Calculated properties

Q: What does HSE06 give for ordered CaCd0.5Zn0.5S2 (No. 121)?
A: The calculated least direct gap is 3.30 eV.

Q: What does r2SCAN+U give for Bi2FeGaO6 (No. 146)?
A: The calculated least direct gap is 2.59 eV.

Q: What does HSE06 give for B6As (R-3m)?
A: The calculated least direct gap is 3.55 eV.
Measurements on B6As (R-3m) find a smallest direct gap of 3.46 eV (film, room-temperature spectroscopic ellipsometry).

Q: What does HSE06 give for Cu2S4SnTl2 (No. 72)?
A: The calculated least direct gap is 1.54 eV.

Q: What does HSE06 give for NaCdCl3 (Pnma)?
A: The calculated least direct gap is 4.52 eV.

Q: What does HSE06 give for orthorhombic Sr2Ge (Pnma)?
A: The calculated least direct gap is 0.79 eV.

Q: What does HSE06+D3 give for Li2InAlTe4 (I-4)?
A: The calculated least direct gap is 2.88 eV, the density is 4.71 g/cm³ and the energy above competing phases is -1 meV/atom.

Q: What does HSE06 give for PdGeF6 (R-3)?
A: The calculated least direct gap is 4.36 eV.